First-principles data

We ran r²SCAN on Pb3(AsO4)2 (lead orthoarsenate) [R-3m, no. 166] (remark: has imaginary modes; without LO-TO splitting) and found that its top optical phonon is 839 cm-1.
When AgAsSeO6 [P312, no. 149] is calculated with r²SCAN (remark: without LO-TO splitting), the top optical phonon is 722 cm-1.
We ran r2SCAN+rVV10 on Pd3V2S8 [P-3m1, no. 164] (remark: without LO-TO splitting) and found that its top optical phonon is 575 cm-1.
We ran r2SCAN+rVV10 on Pb5S2I6 [C2/m] (remark: without LO-TO splitting) and found that its top optical phonon is 286 cm-1.
When ZnAlCr4S8 [F-43m] is calculated with r²SCAN (remark: without LO-TO splitting), the top optical phonon is 396 cm-1.
When FeRhTeO6 [P42nm, no. 102] is calculated with r2SCAN+U (remark: without LO-TO splitting), the top optical phonon is 751 cm-1.
We ran r²SCAN on Mg4P6N12S [I-43m] (remark: without LO-TO splitting) and found that its top optical phonon is 1165 cm-1.
We ran r²SCAN on YSbO4 [P21/c, no. 14] (remark: without LO-TO splitting) and found that its top optical phonon is 781 cm-1.
When yellow-phase CsSnI3 [Pnma] is calculated with r2SCAN+rVV10 (remark: without LO-TO splitting), the top optical phonon is 141 cm-1.
We ran r²SCAN on Nd2MoO4(SeO3)2 [P-1, no. 2] (remark: without LO-TO splitting) and found that its top optical phonon is 936 cm-1.
When β-BIBO is calculated with r²SCAN (remark: without LO-TO splitting), the top optical phonon is 1448 cm-1. Measurements on BiB3O6 (C2) find a highest zone-centre phonon of 1484 cm⁻¹ (single crystal, 300 K, polarized infrared reflectivity).
When ZrTiO4 (zirconium titanate) [I41/a, no. 88] is calculated with r²SCAN (remark: without LO-TO splitting), the top optical phonon is 778 cm-1. In the lab, ZrTiO4 (zirconium titanate, Zr/Ti disordered, Pbcn) shows a highest zone-centre phonon of 790 cm⁻¹ (powder, Raman spectroscopy).